DFT results

LuCuOTe (P4/nmm) | DFT (r2SCAN) | r2SCAN-calculated ε$_{inf}$ 8.28
cubic sodium thallium cerium iodide (NaTl2CeI6) (Fm-3m) | r2SCAN+U (remark: the magnetic order is undecided) | maximum atomic magnetic moment μ$_{max}$ 1.02 μ_B | magnetic polarization J 0.03 T | energy of the lowest non-ferromagnetic order relative to the ferromagnetic state 0.0 meV per magnetic atom
KAuS2 (Pmmm) | HSEsol | formation energy from the elements -0.60 eV atom⁻¹
CsNa$_{3}$(N$_{3}$)$_{4}$ (C2/m) | DFT (r2SCAN) | formation energy from the elements -0.10 eV atom⁻¹
Ag4BeF4 (I-42m) | hybrid DFT (HSE06) | total magnetic moment per atom 0.00 μB per atom
I-Cu$_{2}$WS$_{4}$ (I$\bar{4}$2m), compare: mixture | DFT (LDA) | V$_{0}$ (LDA) 19.73 Å^3/atom | formation energy in the local density approximation -0.459 eV atom⁻¹
AgP$_{2}$ (P2$_{1}$/c) | r2SCANh | calculated smallest valence-to-conduction band separation at the same k-point 1.37 eV | mass per unit volume 4.97 g/cm3 | formation energy with respect to competing phases -5 meV/atom; vs observed: density = 5.01 g/cm³
LiAgTe (P4/nmm) | HSEsol | calculated band gap 1.38 eV
PbHfO$_{3}$ (R3c) | DFT (r2SCAN) | mean atomic volume 14.2 Å^3/atom; vs observed: PbHfO3 (Pbam): volume = 13.97 Å³/atom (diffraction)
Tl$_{2}$C$_{2}$O$_{5}$ (C2) | DFT (r2SCAN) | formation energy from the elements -1.22 eV atom⁻¹
TlAtF$_{6}$ (R$\bar{3}$) | G0W0 from r2SCAN (with r2SCAN's spin-orbit coupling added) | calculated min. direct gap (G0W0, incl. SOC) 5.81 eV | calculated direct QP gap minus fundamental QP gap (G_0W_0, SOC included) 0.27 eV
CrRuRhSb (F-43m) | DFT (r2SCAN) | shear modulus 72 GPa | Young's modulus 192 GPa